First-principles data

We ran r2SCAN on CaAuSi (P6₃/mmc, No. 194) and found that its maximum magnetic moment on an individual atom is 0.09 μB, its μ_0M is 0.05 T, its magnitude of the spin polarisation P at the Fermi energy is 13 % and its E(lowest non-FM order) − E(FM) is 6 meV per magnetic atom. We ran r2SCAN on MnAgAs (P4/nmm, No. 129) and found that its maximum magnetic moment on an individual atom is 4.00 μB, its μ_0M is 0.00 T and its E(lowest non-FM order) − E(FM) is -374.3 meV per magnetic atom. We ran r2SCAN+U on Li₃CrO₃F (P2/m, No. 10) and found that its maximum magnetic moment on an individual atom is 1.67 μB, its μ_0M is 0.00 T and its E(lowest non-FM order) − E(FM) is -12 meV per magnetic atom. When Ba₂PdO₄ (I4/mmm, No. 139) is calculated with r2SCAN (remark: the magnetic order is undecided), the maximum magnetic moment on an individual atom is 0.09 μB, the μ_0M is 0.02 T, the magnitude of the spin polarisation P at the Fermi energy is 5 % and the E(lowest non-FM order) − E(FM) is 0.0 meV per magnetic atom. When MnPd₂Cu (Fm-3m, No. 225) is calculated with r2SCAN, the maximum magnetic moment on an individual atom is 4.12 μB, the μ_0M is 0.96 T, the magnitude of the spin polarisation P at the Fermi energy is 10 % and the E(lowest non-FM order) − E(FM) is 7 meV per magnetic atom. When KNi3TlS2 (R-3m) is calculated with r2SCAN (remark: the magnetic order is undecided), the maximum magnetic moment on an individual atom is 0.05 μB, the μ_0M is 0.01 T, the magnitude of the spin polarisation P at the Fermi energy is 35 % and the E(lowest non-FM order) − E(FM) is 1 meV per magnetic atom. We ran r2SCAN on PtRhO₄ (Cmmm, No. 65) (remark: the magnetic order is undecided) and found that its maximum magnetic moment on an individual atom is 0.32 μB, its μ_0M is 0.16 T, its magnitude of the spin polarisation P at the Fermi energy is 50 % and its E(lowest non-FM order) − E(FM) is 0.1 meV per magnetic atom. When Sr₂Rh₃Ir (R-3m, No. 166) is calculated with r2SCAN (remark: the magnetic order is undecided), the maximum magnetic moment on an individual atom is 0.35 μB, the μ_0M is 0.09 T, the magnitude of the spin polarisation P at the Fermi energy is 19 % and the E(lowest non-FM order) − E(FM) is 3 meV per magnetic atom. When Sr₃IrN₃ (P6₃/m, No. 176) is calculated with r2SCAN, the maximum magnetic moment on an individual atom is 0.17 μB, the μ_0M is 0.08 T, the magnitude of the spin polarisation P at the Fermi energy is 67 % and the E(lowest non-FM order) − E(FM) is 9 meV per magnetic atom. When FeOsIr₄ (P4/mmm, No. 123) is calculated with r2SCAN, the maximum magnetic moment on an individual atom is 3.02 μB, the μ_0M is 0.00 T, the magnitude of the spin polarisation P at the Fermi energy is 0.0 % and the E(lowest non-FM order) − E(FM) is -115 meV per magnetic atom. We ran r2SCAN+U on NaBaCo₂O₄ (I-4, No. 82) and found that its maximum magnetic moment on an individual atom is 2.79 μB and its μ_0M is 0.10 T. We ran r2SCAN+rVV10 on ThCr2Si2-type SrCo₂P₂ (I4/mmm, No. 139) (remark: the magnetic order is undecided) and found that its maximum magnetic moment on an individual atom is 0.56 μB, its μ_0M is 0.15 T, its magnitude of the spin polarisation P at the Fermi energy is 27 % and its E(lowest non-FM order) − E(FM) is 2 meV per magnetic atom. When Co₃Ge₄ (I4₁22, No. 98) is calculated with r2SCAN, the maximum magnetic moment on an individual atom is 0.44 μB, the μ_0M is 0.12 T, the magnitude of the spin polarisation P at the Fermi energy is 95 % and the E(lowest non-FM order) − E(FM) is 19 meV per magnetic atom. We ran r2SCAN on ThOsP (P4/nmm, No. 129) and found that its maximum magnetic moment on an individual atom is 0.29 μB, its μ_0M is 0.18 T, its magnitude of the spin polarisation P at the Fermi energy is 27 % and its E(lowest non-FM order) − E(FM) is 14.8 meV per magnetic atom. When LaSi (Cmcm, No. 63) is calculated with r2SCAN, the maximum magnetic moment on an individual atom is 0.16 μB, the μ_0M is 0.00 T, the magnitude of the spin polarisation P at the Fermi energy is 0.0 % and the E(lowest non-FM order) − E(FM) is -14 meV per magnetic atom. We ran r2SCAN on CaPt₂O₄ (P4₂/mmc, No. 131) (remark: the magnetic order is undecided) and found that its maximum magnetic moment on an individual atom is 0.10 μB, its μ_0M is 0.07 T, its magnitude of the spin polarisation P at the Fermi energy is 26 % and its E(lowest non-FM order) − E(FM) is 2 meV per magnetic atom. We ran r2SCAN on CaLaMg₂ (P4/mmm, No. 123) (remark: the magnetic order is undecided) and found that its maximum magnetic moment on an individual atom is 0.16 μB, its μ_0M is 0.04 T, its magnitude of the spin polarisation P at the Fermi energy is 1 % and its E(lowest non-FM order) − E(FM) is 0.0 meV per magnetic atom. When AgMnIO₆ (P312, No. 149) is calculated with r2SCAN+U, the maximum magnetic moment on an individual atom is 2.72 μB, the μ_0M is 0.31 T and the E(lowest non-FM order) − E(FM) is 1 meV per magnetic atom. We ran r2SCAN on Mn₃AgAu (I4mm, No. 107) and found that its maximum magnetic moment on an individual atom is 4.13 μB, its μ_0M is 0.00 T, its magnitude of the spin polarisation P at the Fermi energy is 0.0 % and its E(lowest non-FM order) − E(FM) is -256 meV per magnetic atom. When VPd₂ (Immm, No. 71) is calculated with r2SCAN, the maximum magnetic moment on an individual atom is 1.56 μB, the μ_0M is 0.00 T, the magnitude of the spin polarisation P at the Fermi energy is 0.0 % and the E(lowest non-FM order) − E(FM) is -119 meV per magnetic atom. We ran r2SCAN on VO (Pmmn, No. 59) and found that its maximum magnetic moment on an individual atom is 2.05 μB, its μ_0M is 0.00 T and its E(lowest non-FM order) − E(FM) is -455 meV per magnetic atom. We ran r2SCAN on La₂YFeN₄ (Pmmm, No. 47) and found that its maximum magnetic moment on an individual atom is 2.24 μB, its μ_0M is 0.00 T, its magnitude of the spin polarisation P at the Fermi energy is 0.0 % and its E(lowest non-FM order) − E(FM) is -210.3 meV per magnetic atom. We ran r2SCAN on U₂OsC₂ (I4/mmm, No. 139) and found that its maximum magnetic moment on an individual atom is 0.90 μB, its μ_0M is 0.00 T, its magnitude of the spin polarisation P at the Fermi energy is 0.0 % and its E(lowest non-FM order) − E(FM) is -18 meV per magnetic atom. We ran PBEsol on Ba₃CdN (P6₃/mmc, No. 194) and found that its maximum magnetic moment on an individual atom is 0.11 μB, its μ_0M is 0.04 T, its magnitude of the spin polarisation P at the Fermi energy is 7 % and its E(lowest non-FM order) − E(FM) is 4 meV per magnetic atom. When VRh (Cmmm, No. 65) is calculated with r2SCAN (remark: the magnetic order is undecided), the maximum magnetic moment on an individual atom is 0.52 μB, the μ_0M is 0.00 T, the magnitude of the spin polarisation P at the Fermi energy is 0.0 % and the E(lowest non-FM order) − E(FM) is -4 meV per magnetic atom. We ran r2SCAN on ScAl (Cmcm, No. 63) (remark: the magnetic order is undecided) and found that its maximum magnetic moment on an individual atom is 0.23 μB, its μ_0M is 0.13 T, its magnitude of the spin polarisation P at the Fermi energy is 23 % and its E(lowest non-FM order) − E(FM) is 1 meV per magnetic atom. When Mn₃As₂ (Pn-3m, No. 224) is calculated with r2SCAN+rVV10, the maximum magnetic moment on an individual atom is 3.96 μB, the μ_0M is 0.00 T and the E(lowest non-FM order) − E(FM) is -363 meV per magnetic atom. As measured, Mn3As2 (C2/m) has an ordered moment of 4.48 μB (for Mn, give or take 0.13, the largest of four Mn sites, at 3 K, by neutron diffraction, on a powder) and a saturation moment per atom of 0.1938 μB (magnetometry). We ran r2SCAN+rVV10 on Sr₂Lu₅As₅ (I4/mmm, No. 139) and found that its maximum magnetic moment on an individual atom is 0.03 μB, its μ_0M is 0.02 T and its magnitude of the spin polarisation P at the Fermi energy is 42 %. When Ni3PS4 (C2) is calculated with r2SCAN, the maximum magnetic moment on an individual atom is 0.69 μB, the μ_0M is 0.00 T, the magnitude of the spin polarisation P at the Fermi energy is 0.0 % and the E(lowest non-FM order) − E(FM) is -15 meV per magnetic atom. When O3-type NaCrS₂ is calculated with r2SCAN (remark: the magnetic order is undecided), the maximum magnetic moment on an individual atom is 2.82 μB, the μ_0M is 0.49 T and the E(lowest non-FM order) − E(FM) is 0.0 meV per magnetic atom. In the lab, it shows an ordered moment of 2.48 μB (for Cr, powder neutron diffraction). We ran r2SCAN on BaHo₂NiO₅ (Immm, No. 71) (remark: 4f moments left out) and found that its maximum magnetic moment on an individual atom is 1.54 μB, its μ_0M is 0.00 T and its E(lowest non-FM order) − E(FM) is -87 meV per magnetic atom. When V2OsSi (F-43m) is calculated with r2SCAN, the maximum magnetic moment on an individual atom is 1.77 μB, the μ_0M is 0.43 T, the magnitude of the spin polarisation P at the Fermi energy is 71 % and the E(lowest non-FM order) − E(FM) is 21 meV per magnetic atom.